Bi3C4Cl5O8 (P1) by r2SCAN+D4 => average volume per atom 17.5 Å³/atom
CCl4 (I-42m) by PBE+D3 => average volume per atom 26.2 Å³/atom
Ag5Te4Tl3 (Pm) by PBE => average volume per atom 29.2 Å³/atom
Ba3S7SnTh (P63) by r2SCAN => average volume per atom 32.0 Å³/atom
Be6Fe6Hf (Immm) by r2SCAN => average volume per atom 10.5 Å³/atom
Rb2Al2H3 (Pmma) by r2SCAN => average volume per atom 25.6 Å³/atom
Ba2OS3Sn (Ama2) by r2SCAN+rVV10 => average volume per atom 26.3 Å³/atom
LaPPt (I41md) by PBE => average volume per atom 21.4 Å³/atom
Co2Na3O5 (C2/m) by r2SCAN+U => average volume per atom 9.7 Å³/atom
Be4CoS5 (I-4) by r2SCAN => average volume per atom 15.2 Å³/atom
HfO6PtSr2 (I4/m) by r2SCAN => average volume per atom 12.9 Å³/atom
Os5PdRe4 (Amm2) by r2SCAN => average volume per atom 14.3 Å³/atom
Ag3SI (R3) by PBE => average volume per atom 24.1 Å³/atom; vs observed: volume 23.27 Å³/atom (diffraction)
Cl3Er (R32) by vdW-DF3-opt2 => average volume per atom 28.1 Å³/atom
monoclinic CaO6Sr2W by r2SCAN => average volume per atom 13.9 Å³/atom; vs observed: volume 13.84 Å³/atom (293 K, diffraction)
La2MnGaO6 (P21/c) by r2SCAN+U+rVV10 => average volume per atom 11.9 Å³/atom
Cu3Er3Sb4 (I-43d) by r2SCAN => average volume per atom 21.4 Å³/atom
HfPt2Zn (Fm-3m) by r2SCAN => average volume per atom 16.3 Å³/atom
AsBr2Hg2Na (I-42d) by r2SCAN+rVV10 => average volume per atom 30.9 Å³/atom
C2N2O2S2 (P21212) by r2SCAN+D4 => average volume per atom 18.5 Å³/atom
BC3Ca2N3 (P1) by r2SCAN => average volume per atom 16.0 Å³/atom
Li2BaSn (Fm-3m) by r2SCAN => average volume per atom 25.8 Å³/atom
NaOTl (P63mc) by r2SCAN => average volume per atom 20.2 Å³/atom
KNaIn2Te4 (I422) by r2SCAN+rVV10 => average volume per atom 32.4 Å³/atom